Simulation summary

When hexagonal TeZn (P6_3mc, no. 186) (+2% (11-20) biaxial strain) is calculated with GGA-PBEsol, the average volume per atom is 28.6 Å^3/atom. In experiments on unstrained TeZn (P63mc), the volume is 27.59 Å³/atom (diffraction).
When Cd3LiO4Rb (Cm, no. 8) (uniaxial strain ∥ [010]: +0.5%) is calculated with r²SCAN, the average volume per atom is 15.5 Å^3/atom.
When F6LaRh (R-3, no. 148) is calculated with AM05 (remark: doubtful: it relaxed to a cell whose proportions differ from the given one's by over 8%), the average volume per atom is 15.2 Å^3/atom.
When CrTiV2 (P4/mmm, no. 123) is calculated with MACE-MPA-0 (machine-learned potential), the average volume per atom is 13.7 Å^3/atom.
When Al2Se6Zn3 (R3, no. 146) is calculated with SevenNet-0 (machine-learned potential), the average volume per atom is 24.7 Å^3/atom.
When Pb4SSeTe2 (R3m, no. 160) (under 3 GPa) is calculated with GGA-PBEsol, the average volume per atom is 28.5 Å^3/atom.
We ran GGA-PBEsol on InMg2NaS4 (I-42m, no. 121) and found that its average volume per atom is 24.4 Å^3/atom.
When BInN2 (P-4m2, no. 115) (uniaxial strain ∥ [001]: +1.5%) is calculated with GGA-PBEsol, the average volume per atom is 9.9 Å^3/atom.
When CaInMg (P4/nmm, no. 129) (under 2 GPa) is calculated with LDA, the average volume per atom is 25.1 Å^3/atom.
When PtAg3 (Pm-3m) (+1% uniaxial strain along [001]) is calculated with GGA-PBEsol, the average volume per atom is 16.1 Å^3/atom.
When Co2NiTa (P4/mmm, no. 123) is calculated with r2SCAN+rVV10, the average volume per atom is 11.7 Å^3/atom.
We ran vdW-DF-cx on ZrRuAl2 (F-43m) and found that its average volume per atom is 15.9 Å^3/atom.
When AgInTe2 (I-42d) is calculated with r²SCAN, the average volume per atom is 34.1 Å^3/atom. Experiment gives it a volume of 33.02 Å³/atom (diffraction).
We ran PET-OMAD-S (machine-learned potential) on WC-type NTa and found that its average volume per atom is 10.6 Å^3/atom. In experiments on it, the volume is 10.78 Å³/atom (diffraction).
When CaLaNiRu (Amm2, no. 38) is calculated with PET-OMat-S (machine-learned potential), the average volume per atom is 23.5 Å^3/atom.
When Cu4FeS4 (I-42m, no. 121) (uniaxial strain ∥ [001]: +3%) is calculated with r²SCAN, the average volume per atom is 16.8 Å^3/atom.
When Ge2In2S7 (C2/m, no. 12) is calculated with HSE (remark: doubtful: it relaxed to a cell whose proportions differ from the given one's by over 8%), the average volume per atom is 24.6 Å^3/atom.
When Hf2GaN (P63/mmc) (+1% uniaxial strain along [1-100]) is calculated with r²SCAN, the average volume per atom is 15.5 Å^3/atom.
We ran r2SCAN+SOC on AlMo4 (I4/m, no. 87) and found that its average volume per atom is 15.4 Å^3/atom.
We ran r²SCAN on Ba2CaS3SeSn (Pm, no. 6) and found that its average volume per atom is 29.3 Å^3/atom.
We ran HSE on As4CdMgSn2 (I-4, no. 82) and found that its average volume per atom is 28.0 Å^3/atom.
When InGeTe3 (P-31m) is calculated with rVV10, the average volume per atom is 34.1 Å^3/atom.
We ran SCAN on AgAs2CdLa (P3m1, no. 156) and found that its average volume per atom is 24.0 Å^3/atom.
We ran TPSS on LiSr2NTe (P4/mmm) and found that its average volume per atom is 23.9 Å^3/atom.
We ran MACE-MPA-0 (machine-learned potential) on GaLuTi (P4/nmm, no. 129) (remark: doubtful: it relaxed to a cell whose proportions differ from the given one's by over 8%) and found that its average volume per atom is 20.7 Å^3/atom.
We ran MACE-MPA-0 (machine-learned potential) on Mo2IrRh (P4/mmm) and found that its average volume per atom is 14.9 Å^3/atom.
We ran HSE on AsBiLu2 (R-3m, no. 166) (-1.2% (0001) biaxial strain) and found that its average volume per atom is 26.0 Å^3/atom.
When Co2LaSb2 (Fmmm, no. 69) is calculated with GGA-PBEsol, the average volume per atom is 19.8 Å^3/atom.
We ran r²SCAN on MgSe2Te2Zn3 (P3m1, no. 156) and found that its average volume per atom is 26.7 Å^3/atom.
When IrRh6Sc (Fm-3m, no. 225) is calculated with r2SCAN+SOC, the average volume per atom is 14.2 Å^3/atom.
When As2Se4Sr (P1, no. 1) is calculated with r²SCAN, the average volume per atom is 29.8 Å^3/atom.
We ran r2SCAN+SOC on Ba2La4O7S (R3m, no. 160) and found that its average volume per atom is 21.6 Å^3/atom.